| Formula | Space group | Case | Method | Result | measured |
|---|---|---|---|---|---|
| low-temperature trilithium arsenate | - | - | HSE06@PBE | calculated direct band gap 6.179 eV | - |
| rhombohedral Na2TaNbO6 | No. 146 | +1.5% biaxial strain in the (0001) plane | PBE | frequency of the lowest Γ-point optical mode (negative values denote imaginary frequencies) 134.8 1/cm | - |
| rhombohedral ordered WSe0.25S1.75 | No. 160 | +1% biaxial strain in the (0001) plane | LDA | atomic volume 17.7 Å3/atom | - |
| orthorhombic HfPdSi | No. 62 | - | PET-OMat-S (machine-learned potential) | atomic volume 16.3 Å3/atom | volume = 16.05 Å³/atom (diffraction) |
| hexagonal ordered W0.25Mo0.75O2 | No. 187 | - | rev-vdW-DF2 | calculated VBM–CBM gap 0.49 eV | - |
| cubic La2CdS4 | No. 227 | - | PBE | formation enthalpy -1.66 eV per atom | - |
| cubic RuSi2 | No. 225 | - | LDA | frequency of the lowest Γ-point optical mode (negative values denote imaginary frequencies) 268.9 1/cm | - |
| Hf3V3Al6C10 | P-3m1 | - | SevenNet-l3i5 (machine-learned potential) | C44 132.1 GPa; Poisson's ratio from the Hill-averaged bulk and shear moduli 0.245; aggregate compressional wave velocity V_P 7.358 km/s; shear sound speed (polycrystalline) 4.278 km/s; θ_D^el 636.1 K | - |
| Co10NiPd | P3m1 | - | PET-OMat-S (machine-learned potential) | bulk modulus 161 GPa | - |
| NiCoB2 | P21/m | - | PBEsol | cell parameter a 3.881 Å; b 2.966 Å; unit-cell parameter c 5.354 Å; density ρ 7.507 g/cm³; average nearest-neighbor distance 1.940 Å; β angle of the conventional unit cell 90.77 degrees | - |
| trigonal Sn2Ga2Te5 | No. 164 | - | rVV10 | frequency of the lowest Γ-point optical mode (negative values denote imaginary frequencies) -28.98 1/cm | - |
| BaSrHfZrO6 | Pmmm | +1% uniaxial strain along [001], other dimensions held | PBE | calculated VBM–CBM gap 3.46 eV | - |